Simulation summary

- Na (space group Im-3m): r2SCAN meta-GGA cell length a 4.217 angstrom [lab value: a = 4.29 Å (cubic)]
- Cs2MgGe3Se8 (space group P212121, no. 19): r2SCAN0 cell length a 7.722 angstrom, lattice parameter b 13.253 angstrom, lattice constant c 17.834 angstrom [lab value: a = 7.663, b = 12.724, c = 17.772 Å (293 K, diffraction, on the paper's own axes)]
- LiEuPSe4 (space group Ama2, no. 40): vdW-DF3-opt2 m_spin(Eu) 6.73 μB
- cerous oxide (space group P-3m1, no. 164): vdW-DF3-opt2 m_spin(Ce) 0.81 μB
- YAG (yttrium aluminium garnet): DFT (PBE) cell length a 12.108 angstrom [lab value: a = 12.01 Å (cubic, 300 K)]
- lorandite (TlAsS2): r2SCAN+rVV10 formation energy from the elements -0.33 eV/atom
- D022 VPt3 (space group I4/mmm): AM05 cell length a 3.835 angstrom, lattice constant c 7.778 angstrom [lab value: a = 3.86 Å (TiAl3 type (DO22))]
- NbSbO4 (space group Pna21, no. 33): r2SCAN+D3 formation energy from the elements -2.32 eV/atom
- cobalt metatitanate (space group R-3, no. 148): r2SCAN+D4 m_spin(Co) 2.52 μB [lab value: ordered moment = 3.08 μB (ilmenite, for Co, 1.5 K, neutron powder diffraction)]
- BaAl4Se7 (space group Pc, no. 7): r2SCAN+rVV10 atomisation energy per atom 4.30 eV/atom
- barium copper sulfide fluoride (space group P4/nmm, no. 129): PBE+D3 formation energy from the elements -2.10 eV/atom
- InNbO4 (space group P2/c): LAK stiffness matrix element C33 285 GPa, stiffness matrix element C44 68.6 GPa, stiffness matrix element C66 47.2 GPa